Benchmark for LiPbPO4 (Pna21)

Volume: calculated: DFT (r2SCAN) 13.17 Å³/atom | experiment: 13.30 Å³/atom (296 K, diffraction); 12.91 Å³/atom (diffraction); 13.11 Å³/atom (diffraction); 13.03 Å³/atom (diffraction)